Simulation summary

At the r2SCAN level, SrTaF7 (space group P21/m) shows a cell volume per atom of 13.1 Å³ per atom. At the HSE06 level, AlB2-type tungsten diboride shows a calculated energy band gap of 0.00 eV. As measured, WB2 (P63/mmc) has a band gap of 0 eV (metallic, no gap). According to MACE-MPA-0 (machine-learned potential), CoFe2Ni9 (space group P4/mmm, no. 123) has an incompressibility of 213 GPa. According to r2SCAN, AlBiO3 (space group C2/m, no. 12) (-1% biaxial strain in the (001) plane) has a photon energy at which the absorption coefficient reaches 10 μm⁻¹ of 3.709 eV, a reflectance (589 nm) of 16.75 %, a refractive index at 589 nm of 2.385, an absorption index k at 589 nm of 0.000, a refractive index at 193 nm of 1.993 and an absorption index k at 193 nm of 1.294. At the PBEsol level, La2Y3PdPt (space group P-1, no. 2) shows a D(E) averaged from about 0.4 eV below to about 0.4 eV above EF of 1.148 states/eV per atom. According to rev-vdW-DF2+U+SOC, a freestanding sheet of americium(III) oxychloride has a maximum local spin moment of 5.764 Bohr magnetons and a maximum absolute local orbital moment of 1.727 Bohr magnetons. According to GAM, GeClBr (space group C2/m, no. 12) (at 2 GPa) has a conduction-band effective mass of 0.44 m0. At the LDA (VWN) level, Ca5Au4Ga (space group P4/mmm, no. 123) (on the lattice of Ca5Au4Mg) (remark: doubtful) shows a D(E) averaged from about 0.2 eV below to about 0.2 eV above EF of 0.736 states/eV per atom. According to HSE06, LaZn2GaAl (space group Imm2, no. 44) (remark: doubtful: it includes the strain energy of another functional's geometry) has a ΔEf of -0.54 eV atom⁻¹. According to SevenNet-l3i5 (machine-learned potential), PtRhCo8 (space group P4/m, no. 83) (+2% biaxial strain in the (001) plane) has a strain energy of 3.010 meV atom⁻¹ and a mean in-plane stress σ∥ (positive = tensile) of 1.866 GPa. According to mBJ, SnSi2O6 (space group C222, no. 21) (-1.2% biaxial strain in the (001) plane) has a conduction-band effective mass of 0.84 m0. According to PET-OMat-S (machine-learned potential), MoRu12 (space group Im-3, no. 204) (+1.5% biaxial strain in the (001) plane) has a cell volume per atom of 14.7 Å³ per atom. According to PBEsol, Au5Al3 (space group P4/mmm) has a D(E) averaged from about 0.2 eV below to about 0.2 eV above EF of 0.229 states/eV per atom. At the TM level, Ca2Ni3As (space group R-3m) (remark: doubtful: it includes the strain energy of another functional's geometry) shows a ΔEf of -0.36 eV atom⁻¹. At the r2SCAN level, ZrAgSn (space group Pnma, no. 62) shows a cell volume per atom of 20.8 Å³ per atom. According to HSE06, Hf2PtGe (space group P2_1/m, no. 11) (+0.5% biaxial strain in the (001) plane) has a calculated energy band gap of 0.00 eV. At the HSE06 level, Ag2HfTeO6 (space group R3) shows a lattice parameter a of 5.425 Å, a lattice parameter c of 16.56 Å, a volumetric mass density of 7.291 g/cm³ and an average nearest-neighbour interatomic distance of 2.035 Å. According to r2SCAN, AgSbS2 (space group Pnma) (+1% biaxial strain in the (010) plane) has a directionally averaged hole effective mass (harmonic mean) of 1.769 m0, a strain energy of 0.915 meV atom⁻¹ and a mean in-plane stress σ∥ (positive = tensile) of 0.666 GPa. At the r2SCAN level, LaV2Si2C (space group P4/mmm) shows a cell volume per atom of 15.5 Å³ per atom. According to HSE06, LaScGeN2O2 (space group P3m1) has a conduction-band effective mass of 0.62 m0. According to r2SCAN+SOC, Ru4Rh2NiAl7 (space group C2/m, no. 12) (at 12 GPa) has a D(E) averaged from about 0.4 eV below to about 0.4 eV above EF of 0.268 states/eV per atom. According to PET-MAD-S 1.6 (machine-learned potential), Ba3MoO6 (space group C2/m) has a G_VRH of 25.16 GPa, an E_VRH of 69.50 GPa, an isotropic Poisson ratio (VRH) of 0.381, a polycrystalline longitudinal sound velocity of 4.694 km s⁻¹, a polycrystalline transverse sound velocity of 2.057 km s⁻¹ and a Debye temperature derived from elastic moduli of 269.6 K. At the rev-vdW-DF2 level, MoSTe (space group P3m1, no. 156) shows a cell volume per atom of 21.4 Å³ per atom. At the r2SCAN level, GeSi6C (space group Amm2, no. 38) (+1.5% uniaxial strain along [001]) shows a D(E) averaged from about 0.2 eV below to about 0.2 eV above EF of 0.059 states/eV per atom, a strain energy of 1.811 meV atom⁻¹ and a uniaxial stress (+ tensile, − compressive) of 2.222 GPa.